LaRhGa4Ge2 [P4/mmm] by HSE06 hybrid DFT -> formation energy per atom -0.6 eV per atom
In3Al3NP5 [P3m1], substitutional Si on the Al site (Si_{Al}) (site 1 of 3), 1 in 9 by HSE06 hybrid DFT -> calculated E_gap (HOMO-LUMO) 0.000 eV
RbTlS [P3m1], substitutional Se on the S site (Se_{S}), 1 in 9 by HSE06 hybrid DFT -> calculated largest eigenvalue gap in the neighborhood of the Fermi level 2.131 eV, calculated E_gap (HOMO-LUMO) 2.131 eV
CaTiGe2O7 [C2], substitutional N on the O site (N_{O}) (site 2 of 4), 1 in 21 by HSE06 hybrid DFT -> calculated largest eigenvalue gap in the neighborhood of the Fermi level 3.265 eV, calculated E_gap (HOMO-LUMO) 3.265 eV, net spin magnetisation per cell 1 Bohr magnetons, maximum spin magnetic moment on a single atom 0.662 Bohr magnetons
YPt2Ni3 [P6/mmm] by r2SCAN meta-GGA -> DOS within ~0.4 eV of EF 0.786 states/eV per atom
ThSi2-type YSi2, substitutional K on the Y site (K_{Y}), 25% K by HSEsol -> DOS within ~0.4 eV of EF 0.302 states/eV per atom
M-YTaO4, substitutional Ir on the Y site (Ir_{Y}), 1 in 4 by DFT (PBEsol) (remark: doubtful) -> calculated largest eigenvalue gap in the neighborhood of the Fermi level 1.653 eV [lab value: undoped YTaO4 (C2/c): band gap 5.0 eV (transmittance)]
Y8Si3PTe4 [R-3m], Gd substituting for Y (next to 3 Si and 3 Te), 1 in 16 by r2SCAN meta-GGA -> DOS within ~0.4 eV of EF 0.202 states/eV per atom, electron spin polarization in an energy window around EF 1.25 %, net spin magnetisation per cell 7.042 Bohr magnetons, maximum spin magnetic moment on a single atom 7.090 Bohr magnetons
LaPdSn2 [Cmcm], (001) surface, 6.9 Å film by r2SCAN meta-GGA -> DOS within ~0.2 eV of EF 0.834 states/eV per atom
VNiGe [P21/m], (0 1 0) face, 8.1 Å film by DFT (PBEsol) -> DOS within ~0.2 eV of EF 0.886 states/eV per atom
LaPtAs [P-6m2] by PET-OMat-S (machine-learned potential) -> compression modulus 99 GPa
NdTeCl [P4/nmm] by DFT (PBEsol) -> formation energy per atom -1.9 eV per atom
Mo4Co3 [Cmmm], neutral interstitial C atom (C_{i}), 28-atom cell by r2SCAN meta-GGA -> DOS within ~0.4 eV of EF 0.901 states/eV per atom
RbCl2F [P4/mmm], neutral interstitial Li atom (Li_{i}), 32-atom cell by r2SCAN meta-GGA -> net spin magnetisation per cell 1 Bohr magnetons, maximum spin magnetic moment on a single atom 0.406 Bohr magnetons
BaSr2Nb2O8 [R3m] by DFT (PBEsol) -> average volume per atom 16 Å³ per atom
Sr3Mn2FeO9 [P3m1] by r2SCAN meta-GGA -> maximum spin magnetic moment on a single atom 3.196 Bohr magnetons
SrPtZn [P-62m] by HSE06 hybrid DFT -> calculated band gap Eg 0.0 eV
MnO2 [I4/m], (1 1 0) face, 20.6 Å film by DFT (PBEsol) (remark: not the ground state) -> surface energy σ 0.8 J/m^2
TiNb2Ge6 [C222] by HSE06 hybrid DFT -> compression modulus 154 GPa
Hf5SnSb2 [C2/c], substitutional In on the Sn site (In_{Sn}), 1 in 4 by DFT-LDA -> DOS within ~0.4 eV of EF 0.711 states/eV per atom
CrIr [P4/mmm] by PBEsol+DMFT -> maximum dynamically screened moment of a d shell in the paramagnetic state 0.513 Bohr magnetons, largest unscreened (instantaneous) d-shell local moment 2.105 Bohr magnetons, quasi-particle mass in units of the bare band mass 1.441
KAuCdS2 [P2/c], (0 1 0) face, 16.0 Å film by SCAN+rVV10 -> calculated lowest direct bandgap 2.566 eV
ordered GaAs0.75Sb0.25 [I-42m], neutral Ga vacancy defect (Vac_{Ga}), 40-atom cell, from the pure elements by optB88-vdW (remark: doubtful: it includes the strain energy of another functional's geometry) -> energy of formation 2.2 eV
ordered PtSSe0.5Te0.5 [Cm], substitutional Bi on the Pt site (Bi_{Pt}) (next to 1 S, 2 Se and 3 Te), 1 in 12 by PET-OMat-S (machine-learned potential) (remark: doubtful: it includes the strain energy of another functional's geometry) -> substitutional energy 1.5 eV